{"compound": "Cu3AsS4", "space_group": "P-43m", "method": "LAK", "computed bandgap energy [eV]": 0.0, "experiment": "Cu3AsS4 (Pmn21): band gap = 1.24 eV"}
{"compound": "CaGaInS2Te2", "space_group": "P1, #1", "method": "PBE0", "computed bandgap energy [eV]": 3.5}
{"compound": "Na4BaP2", "space_group": "R-3m", "method": "r²SCAN", "computed bandgap energy [eV]": 1.4}
{"compound": "stannite CdCu2SiTe4", "space_group": "I-42m, #121", "system": "-3% uniaxial strain parallel to [100]", "method": "sX-LDA", "computed bandgap energy [eV]": 1.2}
{"compound": "Ga2Ru", "space_group": "Fddd, #70", "system": "(100) biaxial strain, ε∥ = +2%, ε⊥ = 0", "method": "HSE06", "computed bandgap energy [eV]": 0.4, "experiment": "unstrained Ga2Ru (Fddd): band gap = 0.42 eV"}
{"compound": "layered LiO2Rh", "method": "rMGGAC", "computed bandgap energy [eV]": 2.2}
{"compound": "Li3VO4", "space_group": "I-42m", "method": "DSH", "computed bandgap energy [eV]": 8.0, "experiment": "Li3VO4 (Pmn21): optical gap = 3.87 eV (single crystal, UV-visible transmission edge)"}
{"compound": "Al2As5BGaIn", "space_group": "Cm, #8", "method": "HSE06", "computed bandgap energy [eV]": 1.3}
{"compound": "AsS2Sc3Se4", "space_group": "Cm, #8", "method": "BEEF-vdW", "computed bandgap energy [eV]": 1.1}
{"compound": "alpha-tin monosulfide", "space_group": "Pnma, #62", "system": "ε_biax = -2.4% in the (010) plane", "method": "LAK", "computed bandgap energy [eV]": 1.4, "experiment": "unstrained SnS (orthorhombic, Pnma): band gap = 1.1 eV (approximate)"}
{"compound": "Ga4SeTe5", "space_group": "P1, #1", "method": "PBEsol", "computed bandgap energy [eV]": 0.7}
{"compound": "thortveitite (scandium disilicate)", "space_group": "C2/m, #12", "system": "+1% uniaxial strain parallel to [001]", "method": "B1WC", "computed bandgap energy [eV]": 6.1}